Simulation summary

Y2NiAg in Amm2, +6.75% [001]/[100] shear strain / AM05 / density of states within about 0.2 eV of the Fermi energy: 0.664 states/eV per atom / average band velocity magnitude at EF: 3.859 10⁵ m/s / elastic strain energy: 8.535 meV/atom / shear stress: 1.873 GPa
ZrNi4Ga in F-43m / r²SCAN / density of states within about 0.4 eV of the Fermi energy: 0.780 states/eV per atom
Pt2Br5ClI2 in Cm / HSE06+D3(BJ) / mean atomic volume: 26.5 A^3/atom
BaCaSb2N2 in P-4m2 / HSE / calculated electronic band gap: 0.00 eV
Hf2V3Co in R-3m, +1% [11-20] uniaxial strain / optPBE-vdW / calculated electronic band gap: 0.00 eV
SrAuSi3 in I4mm / HISS+SOC / density of states within about 0.2 eV of the Fermi energy: 0.171 states/eV per atom
In2AlGaS4 in I-42m, using the In2AlGaSe4 cell parameters / DFT-LDA / density of states within about 0.2 eV of the Fermi energy: 0.138 states/eV per atom
HfZr3O8 in I-42m / GGA-PBEsol / compression modulus: 194 GPa
ScGaO3 in R-3c / HISS / calculated direct band gap: 6.650 eV / reciprocal of the direction-averaged inverse hole effective mass: 1.197 m0
CaFeOTe in P21/m, on the lattice of CaFeOSe / HSE / calculated electronic band gap: 2.28 eV
VRu2Zn in Fm-3m, P = 10 GPa / HISS / density of states within about 0.2 eV of the Fermi energy: 0.569 states/eV per atom / average band velocity magnitude at EF: 4.780 10⁵ m/s
Al4NP2As in R3m / GFN1-xTB (tight binding) (remark: without LO-TO splitting) / maximum zone-center phonon frequency (no LO-TO splitting): 561 cm-1
Ca3InN in Pm-3m / DFT-LDA / mean atomic volume: 22.5 A^3/atom
CaZr2SO8 in Cmmm / HISS / lowest zone-centre optic mode frequency (negative when imaginary): 55.13 cm-1
Hg2Br3I in Cm, P = 0.5 GPa / rVV10 / calculated electronic band gap: 1.18 eV
B2Sc3N5 in R3m / MACE-MPA-0 (machine-learned potential) / E_form: -0.86 eV atom⁻¹
InAl4Sb3As2 in R3m, on the lattice of GaAl4Sb3As2 / GGA-PBEsol / lowest zone-centre optic mode frequency (negative when imaginary): 33.26 cm-1
Al4PAs3 in Pmm2, -1.5% uniaxial strain along [001] / evGW@r2SCAN / calculated direct band gap: 2.156 eV
Ge2SnS2Se4 in P3m1 / rev-vdW-DF2 / calculated electronic band gap: 0.00 eV
Zr4CO in P2/m / r²SCAN / Debye temperature from elastic constants: 376.2 K
FeSn in Cmmm / GGA-PBEsol / density of states within about 0.4 eV of the Fermi energy: 0.922 states/eV per atom / spin polarization near the Fermi level: -36.63 % / largest atomic spin magnetic moment: 1.806 μB [lab value: FeSn (hexagonal kagome (CoSn type), P6/mmm): ordered moment 1.85 μB (for Fe, 100 K)]
Ga5PSb4 in R3m, on the lattice of In5PSb4 / DFT-LDA / density of states within about 0.2 eV of the Fermi energy: 0.078 states/eV per atom
FrBaF3 in R3c / GGA-PBEsol / E_form: -3.32 eV atom⁻¹
Sc6Ga2N in Fm-3m / OFR2 (remark: doubtful: it includes the strain energy of another functional's geometry) / E_form: -0.82 eV atom⁻¹